orthorhombic BaCaTi₂O₆ (Cmcm)
functional: LAK
cell volume per atom: 12.4 Å^3/atom

tetragonal La₂RuAlO₆ (P4/mmm), external pressure of 3 GPa
functional: DFT (PBEsol)
cell volume per atom: 11.3 Å^3/atom

Janus SnSSe (P3m1), +1% biaxial strain in the (0001) plane
functional: PET-OMAD-S+D3(BJ) (machine-learned potential)
cell volume per atom: 22.4 Å^3/atom

tetragonal Ca₃H₂I₄ (I4/mmm), external pressure of 3 GPa
functional: r²SCAN+rVV10
cell volume per atom: 33.1 Å^3/atom

orthorhombic Ti₈CN₇ (Cmmm), +2% isotropic strain within the (001) plane
functional: GFN1-xTB (tight binding)
cell volume per atom: 9.5 Å^3/atom

ZnO
functional: PW91
cell volume per atom: 12.2 Å^3/atom
observed: volume 11.90 Å³/atom (293 K, diffraction)

cubic vacancy-ordered double perovskite Rb₂TeI₆
functional: MACE-MPA-0 (machine-learned potential)
cell volume per atom: 47.4 Å^3/atom

monoclinic TlBiTeSe (C2/m)
functional: MACE-MPA-0 (machine-learned potential)
cell volume per atom: 33.6 Å^3/atom